DFT results

HZO (I4_1md) / HSE / theoretical band gap: 5.48 eV
TiSnS4, sheet, -1.2% biaxial strain in its plane / r²SCAN / CBM depth below vacuum: 6.39 eV
MoWS2Se2, ultrathin sheet, +1.6% equibiaxial in-plane strain / GGA-PBE / IP: 5.50 eV
10H-zinc sulfide / GGA-PBE / unit-cell parameter a: 3.848 angstrom / c lattice constant: 31.45 angstrom / D_calc: 4.011 g/cm³ / average nearest-neighbor distance: 2.357 angstrom; vs experiment: a = 3.824, c = 31.2 Å (wurtzite 10H); ZnS (wurtzite 2H, P63mc): density 4.09 g/cm³ (X-ray density)
NbTa2HfC4 (P2/m), +3% [010]/[001] shear strain / r²SCAN (remark: doubtful: a label or description may not fit the structure that was computed) / shortest Hf–neighbor distance in the first coordination shell: 2.261 angstrom / maximum first-shell bond length around hafnium: 2.299 angstrom
hexagonal diamond (carbon), ε_biax = -1% in the (0001) plane / SCC-DFTB (tight binding) (remark: without LO-TO splitting) / maximum zone-center phonon frequency (no LO-TO splitting): 1489 1/cm; vs experiment: unstrained C (diamond, Fd-3m): highest zone-centre phonon 1332 cm⁻¹ (single crystal, T2g, Raman)
rhodium silicide (P2_1/c), ε_biax = -0.75% in the (001) plane / PET-OMAD-S (machine-learned potential) / cell volume per atom: 12.9 Å³ per atom; vs experiment: unstrained RhSi (P21/c): volume 13.04 Å³/atom (diffraction)
AlGa5As6 (R3), ε_biax = +2.4% in the (0001) plane / HSE / theoretical band gap: 0.84 eV